Calculated properties

DFT-PBEsol gives Mn2Ga5 (P4/mbm) (+2.4% biaxial strain in the (110) plane) (remark: doubtful) a strain energy per atom of 12.90 meV/atom. When Pt3Te4 (R-3m) at ambient pressure is measured, the volume is 23.21 Å³/atom (diffraction). SOGGA predicts that mitrofanovite Pt3Te4 (R-3m, rhombohedral) (at 1 GPa) has an average volume per atom of 22.4 Å3/atom. MACE-MPA-0 (machine-learned potential) gives hexagonal Al6CoGe2 (P-6, hexagonal) a formation energy of -0.08 eV/atom. r2SCAN+D3(BJ) gives rhombohedral IrAg2I6 (R-3, rhombohedral) a density of states within about 0.2 eV of the Fermi energy of 0.961 states/eV per atom, a Voigt–Reuss–Hill shear modulus of 7.28 GPa, a modulus of elasticity (Hill average) of 19.63 GPa, an elastic modulus C11 of 45.41 GPa, an elastic modulus C12 of 27.53 GPa and an elastic modulus C13 of 11.47 GPa. DFT-PBEsol predicts that V4CrFe3 (P4/mmm) has a formation energy of -0.18 eV/atom. DFT-PBEsol predicts that Cd4MnPd5 (P4/mmm) (remark: not the ground state) has a bulk elastic modulus of 140 GPa. DFT-HSE06 predicts that hexagonal Pd2Ge3 (P6_3/mmc, hexagonal) has an average volume per atom of 17.5 Å3/atom. WC gives CuCN2 (R-3m) a formation energy of 0.30 eV/atom.